Computed values

Br1 H4 K5 (Immm) was studied in PBEsol+D3 (remark: without LO-TO splitting), where its maximum zone-center phonon frequency (no LO-TO splitting) equals 722 cm^-1.
Within DFT-r2SCAN, Ag1 Sb1 Se1 (Pnma) is found to have an E$_{f}$ of -0.13 eV/atom.
Cd2 Hg4 S1 Se5 (Cm) was studied in Stillinger-Weber (force field), where its transverse sound velocity v$_{t}$ of the polycrystalline aggregate equals 1.792 km s⁻¹ and its Debye temperature from elastic wave velocities equals 197.7 K.
Within N12, Eu2 Fe1 H6 (Fm$\bar{3}$m) (+1% biaxial (001) strain at constant perpendicular cell length) is found to have a largest local spin magnetic moment μ$_{spin}$ of 6.665 μ_B, a total energy per atom referenced to zero strain of 0.847 meV per atom and an average in-plane normal stress (+ tensile, − compressive) of 1.495 GPa.
ordered Sc$_{0.5}$In$_{0.5}$N (Pmn2$_{1}$) was studied in DFT-PBEsol (remark: without LO-TO splitting), where its maximum zone-center phonon frequency (no LO-TO splitting) equals 619 cm^-1.
Within DFT-HSE06, cubic MnZrF$_{6}$ (remark: doubtful: two programs disagree under PBEsol) is found to have a lowest zone-center optical phonon frequency (negative if imaginary) of 28.09 cm^-1.
Within DFT-HSE06, LaYGaAl (Amm2) is found to have a calculated energy gap of 0.00 eV.
GeSn2 (P3m1) was studied in GFN1-xTB (tight binding) (remark: without LO-TO splitting), where its maximum zone-center phonon frequency (no LO-TO splitting) equals 232 cm^-1.
ordered Ga$_{0.4}$Al$_{0.6}$As$_{0.8}$P$_{0.2}$ (R3m) was studied in PET-OMat-S (machine-learned potential) (remark: without LO-TO splitting), where its maximum zone-center phonon frequency (no LO-TO splitting) equals 424 cm^-1.
Al5 Co1 Ta1 (P4/mmm) was studied in DFT-PBEsol, where its resistivity ρ at 300 K equals 24.0 μΩ·cm.
C1 Si5 (P3m1) (ε$_{biax}$ = -0.8% in the (0001) plane) was studied in MACE-MPA-0 (machine-learned potential), where its volume per atom equals 16.9 Å3/atom.
Within PET-MAD-S 1.6 (machine-learned potential), Ca1 Pb1 Te2 (P4/mmm) is found to have a bulk modulus B$_{0}$ of 41 GPa.
When CrSi2 (P6222) is measured, the highest zone-centre phonon is 456 cm⁻¹ (the highest Raman-active mode, at 295 K, by Raman spectroscopy, on a single crystal). C40 CrSi$_{2}$ (P6$_{2}$22) was studied in DFT-r2SCAN (remark: without LO-TO splitting), where its maximum zone-center phonon frequency (no LO-TO splitting) equals 492 cm^-1.
Ga2Al (C2/m) was studied in DFT-HSE06, where its volume per atom equals 17.5 Å3/atom.
Experimentally, MoP (P-6m2) has a volume of 14.35 Å³/atom (diffraction). Within DFT-r2SCAN, WC-type MoP is found to have a volume per atom of 14.4 Å3/atom.
CaF2-type NiSi$_{2}$ was studied in PBEsol+DMFT, where its largest paramagnetic-state d-shell local moment at long times equals 0.000 μ_B, its largest instantaneous d-shell magnetic moment equals 0.971 μ_B and its quasiparticle mass enhancement factor m*/m$_{b}$ equals 1.061.
In experiments on In1 N1 (P63mc), the volume is 15.39 Å³/atom (diffraction). Within MS-B86bl, In1 N1 (P$\bar{6}$m2) is found to have a volume per atom of 13.3 Å3/atom.
Al5 Co1 Zr1 (P4/mmm) was studied in MACE-MPA-0 (machine-learned potential), where its G$_{H}$ equals 87.24 GPa, its Hill-averaged Young's modulus equals 213.7 GPa, its elastic stiffness coefficient c$_{11}$ equals 231.6 GPa, its elastic stiffness coefficient c$_{12}$ equals 66.12 GPa, its elastic stiffness coefficient c$_{13}$ equals 77.25 GPa and its elastic stiffness coefficient c$_{33}$ equals 263.7 GPa.
Within HISS, ordered Cd$_{0.375}$Hg$_{0.625}$S$_{0.75}$Se$_{0.25}$ (P3m1) is found to have a calculated energy gap of 0.78 eV.
Within vdW-DF, As1 Au1 Mg2 (Fm$\bar{3}$m) is found to have a volume per atom of 19.9 Å3/atom.
Pb3ZnSn2S6 (C2/m) was studied in SevenNet-l3i5 (machine-learned potential), where its G$_{H}$ equals 11.29 GPa, its Hill-averaged Young's modulus equals 28.62 GPa, its Voigt-Reuss-Hill Poisson ratio ν$_{VRH}$ equals 0.267, its polycrystalline longitudinal sound velocity equals 2.443 km s⁻¹, its transverse sound velocity v$_{t}$ of the polycrystalline aggregate equals 1.377 km s⁻¹ and its Debye temperature from elastic wave velocities equals 154.1 K.
Within PET-MAD-S 1.6 (machine-learned potential), Sn2GeSTe2 (P3m1) is found to have an elastic stiffness coefficient c$_{44}$ of 25.51 GPa, a Voigt-Reuss-Hill Poisson ratio ν$_{VRH}$ of 0.234, a polycrystalline longitudinal sound velocity of 3.011 km s⁻¹, a transverse sound velocity v$_{t}$ of the polycrystalline aggregate of 1.774 km s⁻¹ and a Debye temperature from elastic wave velocities of 190.5 K.
Pt2 Sr1 Zr1 (P4/mmm) was studied in r2SCAN+SOC, where its volume per atom equals 21.7 Å3/atom.
ordered AlP$_{0.6}$As$_{0.2}$Sb$_{0.2}$ (R3m) was studied in HISS, where its volume per atom equals 22.4 Å3/atom.
Within DFT-r2SCAN, ordered FrLiHgTe$_{0.5}$Se$_{1.5}$ (C2) (remark: doubtful) is found to have an average electronic part of the relative permittivity of 6.050 and a zero-frequency electronic refractive index (directional average) of 2.460.
B3N2P (C222) was studied in DFT-PBEsol (remark: doubtful), where its average electronic part of the relative permittivity equals 6.859, its average lattice thermal conductivity at room temperature equals 101.6 W m-1 K-1, its direction-averaged lattice contribution to the thermal conductivity at room temperature with every element isotopically pure equals 108.1 W m-1 K-1 and its zero-frequency electronic refractive index (directional average) equals 2.619.
ordered Sr$_{0.5}$Ca$_{0.5}$SnO$_{3}$ (Imm2) was studied in MACE-MPA-0 (machine-learned potential), where its E$_{f}$ equals -2.37 eV/atom.
Experimentally, Ce2 O2 Te1 (I4/mmm) has a band gap of 2.1 eV (powder, diffuse reflectance). Ce2 O2 Te1 (P$\bar{3}$m1) was studied in DFT-HSE06 (remark: doubtful), where its calculated energy gap equals 1.90 eV.
Ca1 Mn2 N1 Si2 (I4/mmm) was studied in DFT (LDA) (remark: not the ground state), where its DOS near E$_{F}$ (about ±0.2 eV) equals 0.672 states/eV per atom, its spin polarisation of the electronic states near the Fermi level equals 21.67 % and its largest local spin magnetic moment μ$_{spin}$ equals 1.202 μ_B.
Within PET-OMat-S (machine-learned potential), Ba1 Ga1 Zn1 (P6$_{3}$/mmc) (keeping the SrZnGa lattice) is found to have a lowest zone-center optical phonon frequency (negative if imaginary) of 70.88 cm^-1.
Be1 Mg4 S3 Te2 (R3m) was studied in r2SCAN+D3(BJ), where its E$_{f}$ equals -1.16 eV/atom.
Within DFT-r2SCAN, Hg1 In2 Se4 (P$\bar{4}$2m) is found to have a lowest zone-center optical phonon frequency (negative if imaginary) of 37.66 cm^-1.